First-principles data

Within Boltzmann equation in r2SCAN+rVV10, Ga2AlAs3 (I-4m2) is found to have an off-diagonal fraction κ_OD/κ_L at 300 K (BTE, r2SCAN) of 0.21 %, a highest-to-lowest directional ratio of lattice thermal conductivity κ_l at 300 K obtained by solving the BTE with r2SCAN force constants of 1.42, a 300 K lattice thermal conductivity (LTC) in the lowest-κ direction from r2SCAN Boltzmann transport calculations of 27.89 W/mK, a mean relative phonon linewidth at 300 K (dispersion-corrected r2SCAN) of 0.4 % and an isotropic average of the lattice thermal conductivity tensor at 300 K (Boltzmann transport, r2SCAN meta-GGA) of 35.78 W/mK.

orthorhombic ordered CdSe0.8S0.2 (Imm2) was studied in Boltzmann equation in r2SCAN+rVV10, where its off-diagonal fraction κ_OD/κ_L at 300 K (BTE, r2SCAN) equals 3.22 %, its κ_lat anisotropy (most conductive over least conductive direction) at T = 300 K in r2SCAN with a dispersion correction equals 1.28, its lattice thermal conductivity along the least conductive direction at 300 K (dispersion-corrected r2SCAN) equals 4.12 W/mK, its mean relative phonon linewidth at 300 K (dispersion-corrected r2SCAN) equals 2.4 % and its isotropic average of the lattice thermal conductivity tensor at 300 K (Boltzmann transport, r2SCAN meta-GGA) equals 4.79 W/mK.

rhombohedral TlYS2 (R-3m) was studied in Boltzmann equation in r2SCAN+rVV10, where its off-diagonal fraction κ_OD/κ_L at 300 K (BTE, r2SCAN) equals 3.59 %, its highest-to-lowest directional ratio of lattice thermal conductivity κ_l at 300 K obtained by solving the BTE with r2SCAN force constants equals 1.88, its 300 K lattice thermal conductivity (LTC) in the lowest-κ direction from r2SCAN Boltzmann transport calculations equals 1.54 W/mK, its r2SCAN Boltzmann-equation mean phonon linewidth relative to frequency at 300 K equals 2.75 % and its direction-averaged lattice thermal conductivity κ_L at 300 K from dispersion-corrected r2SCAN equals 2.45 W/mK.

cubic antiperovskite Ca3SnO was studied in Boltzmann equation in r2SCAN, where its off-diagonal fraction κ_OD/κ_L at 300 K (BTE, r2SCAN) equals 3.76 %, its highest-to-lowest directional ratio of lattice thermal conductivity κ_l at 300 K obtained by solving the BTE with r2SCAN force constants equals 1.00, its 300 K lattice thermal conductivity (LTC) in the lowest-κ direction from r2SCAN Boltzmann transport calculations equals 6.98 W/mK, its r2SCAN Boltzmann-equation mean phonon linewidth relative to frequency at 300 K equals 1.46 %, its isotropic average of the lattice thermal conductivity tensor at 300 K (Boltzmann transport, r2SCAN meta-GGA) equals 6.98 W/mK and its r2SCAN orientationally averaged lattice thermal conductivity κ_lat for 50 nm grains at 300 K equals 4.6 W/mK. Experiment gives Ca3SnO (Pm-3m) a thermal conductivity of 1.7 W/(m K) (polycrystal, doped, 290 K, four-contact measurement).

Within Boltzmann equation in r2SCAN, LaAsP4 (P21/m) is found to have an off-diagonal fraction κ_OD/κ_L at 300 K (BTE, r2SCAN) of 2.14 %, a lattice thermal conductivity anisotropy κ_max/κ_min at 300 K (r2SCAN) of 2.47, a smallest principal value of the lattice thermal conductivity tensor at 300 K calculated with the r²SCAN functional of 2.23 W/mK, a mean phonon Γ/ω (r2SCAN, 300 K) of 1.2 % and an isotropic average of the lattice thermal conductivity tensor at 300 K (Boltzmann transport, r2SCAN meta-GGA) of 4.19 W/mK.

rhombohedral Sc2SiTe (R-3m) was studied in Boltzmann equation in r2SCAN, where its off-diagonal fraction κ_OD/κ_L at 300 K (BTE, r2SCAN) equals 0.78 % and its r2SCAN Boltzmann-equation mean phonon linewidth relative to frequency at 300 K equals 0.79 %.

orthorhombic MgSn2O3 (Cmcm) was studied in Boltzmann equation in r2SCAN+rVV10, where its off-diagonal fraction κ_OD/κ_L at 300 K (BTE, r2SCAN) equals 2.69 % and its mean phonon Γ/ω (r2SCAN, 300 K) equals 2.4 %.

CrN2 (P63/mmc) was studied in Boltzmann equation in r2SCAN, where its off-diagonal fraction κ_OD/κ_L at 300 K (BTE, r2SCAN) equals 0.05 %, its lattice thermal conductivity anisotropy κ_max/κ_min at 300 K (r2SCAN) equals 1.23, its smallest principal value of the lattice thermal conductivity tensor at 300 K calculated with the r²SCAN functional equals 165.84 W/mK, its mean phonon Γ/ω (r2SCAN, 300 K) equals 0.2 % and its isotropic average of the lattice thermal conductivity tensor at 300 K (Boltzmann transport, r2SCAN meta-GGA) equals 178.56 W/mK.